DFT results

Task: estimate the DFT-r2SCAN result for CaYCu4Si4 (P4/mmm, no. 123).
Answer: V/N 15.8 Å^3/atom

Task: estimate the DFT-r2SCAN result for BaFe2Al9 (P6/mmm).
Answer: V/N 18.0 Å^3/atom

Task: estimate the DFT-r2SCAN result for TiMoIr6 (Fm-3m, no. 225).
Answer: V/N 14.3 Å^3/atom

Task: estimate the r2SCAN+rVV10 result for Tl3TaSe4 (I-43m).
Answer: V/N 30.5 Å^3/atom

Task: estimate the DFT-r2SCAN result for Sr3Au4Ga4 (Immm, no. 71).
Answer: V/N 23.7 Å^3/atom

When La2MoO6 (I-42m) is measured, the volume is 14.85 Å³/atom (diffraction).
Q: What does r2SCAN+rVV10 give for La2MoO6 (I41/acd)?
A: The V/N is 14.8 Å^3/atom.

Q: What does DFT-r2SCAN give for KPtGe2 (Cmcm, no. 63)?
A: The V/N is 22.2 Å^3/atom.

Task: estimate the DFT-r2SCAN result for GdCoIn5 (P4/mmm, no. 123).
Answer: V/N 22.2 Å^3/atom

Task: estimate the DFT-r2SCAN result for Ca2GaPbN (P2_1/m, no. 11).
Answer: V/N 22.5 Å^3/atom

In the lab, Ni3V2O8 (Cmce) shows a volume of 10.74 Å³/atom (diffraction).
Q: What does r2SCAN+U give for Ni3V2O8 (Cmce)?
A: The V/N is 10.7 Å^3/atom.

Q: What does r2SCANh give for Ag15CuAl16Se8S24 (P1)?
A: The V/N is 21.8 Å^3/atom.

Q: What does DFT-r2SCAN give for RhCu7 (Fm-3m, no. 225)?
A: The V/N is 11.8 Å^3/atom.